Simulation summary

When SnSi9 in I-4 is calculated with r2SCAN, the computed maximum bandgap in the neighbourhood of the Fermi energy is 0.781 eV and the computed gap between the highest occupied and lowest unoccupied levels is 0.781 eV.

When In(Sb)× (site 3 of 3) in ordered In0.6Al0.4Sb in No. 8 (calculated in a cell of 30 atoms) is calculated with TASK, the computed maximum bandgap in the neighbourhood of the Fermi energy is 0.834 eV and the computed gap between the highest occupied and lowest unoccupied levels is 0.000 eV.

We ran r²SCANh on As substituting for S in Tl2HSI in P4mm (1 in 6) and found that its computed maximum bandgap in the neighbourhood of the Fermi energy is 1.087 eV, its computed gap between the highest occupied and lowest unoccupied levels is 0.000 eV, its net μ_spin per cell is 1 μB and its maximum local spin moment is 0.284 μB.

In experiments on undoped CdAs2 (I4122), the band gap is 1.0 eV (approximate value, crystalline). We ran DD-RSH-CAM on Cr(Cd) in CdAs2 in No. 98 (1-in-16 replacement) and found that its computed maximum bandgap in the neighbourhood of the Fermi energy is 0.761 eV, its computed gap between the highest occupied and lowest unoccupied levels is 0.761 eV, its net μ_spin per cell is 4 μB and its maximum local spin moment is 3.816 μB.

When Ag(Cd) in a sheet of CdI2 (1-in-12 replacement) is calculated with HSE06, the computed maximum bandgap in the neighbourhood of the Fermi energy is 2.752 eV, the computed gap between the highest occupied and lowest unoccupied levels is 0.292 eV, the net μ_spin per cell is 1 μB and the maximum local spin moment is 0.211 μB.

We ran HSE06 on a neutral N vacancy (next to 3 Ga and 1 In) in In2Ga4N5As in P3 (36-atom cell) and found that its computed maximum bandgap in the neighbourhood of the Fermi energy is 1.823 eV and its computed gap between the highest occupied and lowest unoccupied levels is 0.000 eV.

When S(O) (3-fold site) in LuBiO4 in No. 15 (1-in-16 replacement) is calculated with BEEF-vdW, the computed maximum bandgap in the neighbourhood of the Fermi energy is 2.806 eV and the computed gap between the highest occupied and lowest unoccupied levels is 0.581 eV.

When CdGa4O7 in No. 15 is calculated with HSE06, the computed maximum bandgap in the neighbourhood of the Fermi energy is 3.785 eV and the computed gap between the highest occupied and lowest unoccupied levels is 3.785 eV.

We ran PBEsol on H(O) (site 1 of 4) in GeTi3O8 in No. 10 (12.5% H-doped) and found that its computed maximum bandgap in the neighbourhood of the Fermi energy is 1.769 eV and its computed gap between the highest occupied and lowest unoccupied levels is 0.000 eV.

When N substituting for S (site 1 of 3) in Cd5ZnS6 in P31m (1 in 18) is calculated with DD-r²SCANH, the computed maximum bandgap in the neighbourhood of the Fermi energy is 1.565 eV.

We ran HSE06 on In substituting for Hg in CdHgZn2Te4 in Amm2 (1 in 4) and found that its computed maximum bandgap in the neighbourhood of the Fermi energy is 0.977 eV and its computed gap between the highest occupied and lowest unoccupied levels is 0.000 eV.

We ran M08-HX on TiSnSe4 in No. 13 and found that its computed maximum bandgap in the neighbourhood of the Fermi energy is 2.889 eV and its computed gap between the highest occupied and lowest unoccupied levels is 2.889 eV.

When a neutral P-on-As antisite in GaAl5P5As in P3m1 (48-atom cell) is calculated with LAK, the computed maximum bandgap in the neighbourhood of the Fermi energy is 2.105 eV and the computed gap between the highest occupied and lowest unoccupied levels is 2.105 eV.

We ran rev-vdW-DF2 on Cl substituting for S (site 3 of 3) in W3MoS3Te5 in P1 (1 in 6) and found that its computed maximum bandgap in the neighbourhood of the Fermi energy is 0.216 eV and its computed gap between the highest occupied and lowest unoccupied levels is 0.000 eV.

When vanadium replacing Mo (site 1 of 2) in ordered W0.5Mo0.5S1.5Se0.5 in No. 44 (1-in-4 replacement) is calculated with rVV10, the computed maximum bandgap in the neighbourhood of the Fermi energy is 0.593 eV and the computed gap between the highest occupied and lowest unoccupied levels is 0.000 eV.

We ran evGW@r²SCAN on Al(Ga) (site 2 of 3) in In3Ga3PAs5 in No. 8 (1-in-9 replacement) and found that its computed maximum bandgap in the neighbourhood of the Fermi energy is 0.907 eV and its computed gap between the highest occupied and lowest unoccupied levels is 0.907 eV.

When RbNaMg2Bi2 in P4mm is calculated with MGGAC, the computed maximum bandgap in the neighbourhood of the Fermi energy is 1.322 eV and the computed gap between the highest occupied and lowest unoccupied levels is 1.322 eV.

We ran DD-PBE0 on Au(S)× (site 3 of 4) in AuAsS4 in No. 2 (calculated in a cell of 36 atoms) (remark: doubtful) and found that its computed maximum bandgap in the neighbourhood of the Fermi energy is 1.119 eV.

When Ta(Ti) in ordered PbZr0.5Ti0.5O3 in No. 160 (1-in-4 replacement) is calculated with r2SCAN, the computed maximum bandgap in the neighbourhood of the Fermi energy is 3.128 eV and the computed gap between the highest occupied and lowest unoccupied levels is 0.000 eV.

We ran PBEsol on O(N) in Sc4N2Se3 in No. 12 (1-in-6 replacement) and found that its computed maximum bandgap in the neighbourhood of the Fermi energy is 1.061 eV and its computed gap between the highest occupied and lowest unoccupied levels is 0.000 eV.

When V(Sb)× (3-fold site) in Ba3Sc2Sb4 in No. 12 (calculated in a cell of 36 atoms) is calculated with HSE06, the computed maximum bandgap in the neighbourhood of the Fermi energy is 0.355 eV, the computed gap between the highest occupied and lowest unoccupied levels is 0.355 eV, the net μ_spin per cell is 1 μB and the maximum local spin moment is 0.163 μB.

We ran HSE06 on Nb(Pt) (site 2 of 2) in a sheet of HfPt3Se8 (1-in-9 replacement) and found that its computed maximum bandgap in the neighbourhood of the Fermi energy is 0.676 eV and its computed gap between the highest occupied and lowest unoccupied levels is 0.000 eV.

When Si(Al) (site 1 of 2) in Ga4Al3Sb7 in No. 1 (1-in-6 replacement) is calculated with HSE06, the computed maximum bandgap in the neighbourhood of the Fermi energy is 0.847 eV and the computed gap between the highest occupied and lowest unoccupied levels is 0.000 eV.

We ran B3LYP on Ga2S2Te in No. 109 and found that its computed maximum bandgap in the neighbourhood of the Fermi energy is 3.400 eV and its computed gap between the highest occupied and lowest unoccupied levels is 3.400 eV.

As measured, undoped Ga2SeTe2 (defect zincblende, vacancies without long-range order, F-43m) has a band gap of 1.27 eV (optical transmission and reflectance). When As substituting for Se in Ga2SeTe2 in Cc (1 in 6) is calculated with PBEsol+D3 (remark: doubtful), the computed maximum bandgap in the neighbourhood of the Fermi energy is 0.408 eV.

We ran LDA on Li(i)× in Si6Ge5Sn in No. 6 (calculated in a cell of 24 atoms) and found that its computed maximum bandgap in the neighbourhood of the Fermi energy is 0.252 eV and its computed gap between the highest occupied and lowest unoccupied levels is 0.000 eV.

We ran HSE06 on Pb substituting for Sn in SnGe5Si2 in I-4 (1 in 5) and found that its computed maximum bandgap in the neighbourhood of the Fermi energy is 0.751 eV and its computed gap between the highest occupied and lowest unoccupied levels is 0.751 eV.

When K3Cd3OCl8 in P1 (middle pair) is calculated with PBEsol, the computed maximum bandgap in the neighbourhood of the Fermi energy is 1.549 eV and the computed gap between the highest occupied and lowest unoccupied levels is 0.323 eV.

We ran vdW-DF-cx on Pb(Ag) in RbAgZnSe2 in No. 12 (1-in-6 replacement) and found that its computed maximum bandgap in the neighbourhood of the Fermi energy is 0.913 eV and its computed gap between the highest occupied and lowest unoccupied levels is 0.276 eV.

When BeZnTe2 in No. 26 is calculated with SCAN+rVV10, the computed maximum bandgap in the neighbourhood of the Fermi energy is 1.842 eV and the computed gap between the highest occupied and lowest unoccupied levels is 1.842 eV.

We ran mTASK on Ag3NO3Se in R3c and found that its computed maximum bandgap in the neighbourhood of the Fermi energy is 1.493 eV and its computed gap between the highest occupied and lowest unoccupied levels is 1.493 eV.

When Br substituting for O in GeO in Pca21 (1 in 16) is calculated with r2SCAN, the computed maximum bandgap in the neighbourhood of the Fermi energy is 0.564 eV and the computed gap between the highest occupied and lowest unoccupied levels is 0.564 eV.